Nb2Se (C2/m): theory against experiment

### Volume
| source | value | notes |
|---|---|---|
| measured | 18.51 Å³/atom | diffraction |
| GFN1-xTB (tight binding) | 18.34 Å³/atom | calculated |
| PBEsol | 18.16 Å³/atom | calculated |
| r2SCAN+rVV10 | 18.56 Å³/atom | calculated |
| MACE-MPA-0 (machine-learned potential) | 18.78 Å³/atom | calculated |
| r2SCAN | 18.77 Å³/atom | calculated |